DFT results

crystal  symmetry  case  method  remark  result  experimental value
1T-vanadium(II) bromide  -  two-dimensional crystal, 2 monolayers  PET-OMat-S+D3(BJ) (machine-learned potential)  not the ground state  cleavage energy 0.29 J/m²  -
NbVMo₆  P4/mmm  Re replacing Mo (Re_Mo) (site 2 of 3), 1 out of 24  r²SCAN  -  lattice constant a 4.445 Å; lattice constant c 6.291 Å; mean distance from the doped site to its 8 nearest neighbours 2.730 Å; change in volume per atom -0.271 %  -
CsCaSbBr₆  P312  -  GGA-PBEsol  -  computed smallest direct gap 3.095 eV  -
pyrite-type platinum pernitride  -  -  r²SCAN  -  lattice constant a 4.820 Å  a = 4.804 Å (synchrotron X-ray diffraction)
CSiO4  P21  -  HSE06@PBE  -  computed widest gap near the Fermi level 8.624 eV; computed gap between filled and empty levels 8.624 eV  -
Mg₃La  -  (0001)-oriented slab, approximately 8 Å thick, with Ca on the outermost La sites  HSE  doubtful  density of states within about 0.2 eV of the Fermi level 0.651 states/eV per atom  -
Sc₂FeCo₃  P6₃/mmc  (101̄0) surface plane, 12.6 Å thin film  r²SCAN  doubtful  work function 3.31 eV  -
Cu₂InBi₂Se₂O₄  I4/mmm  W replacing Bi (WBi), 1 out of 8  r²SCAN+rVV10  -  substitution energy -0.15 eV  -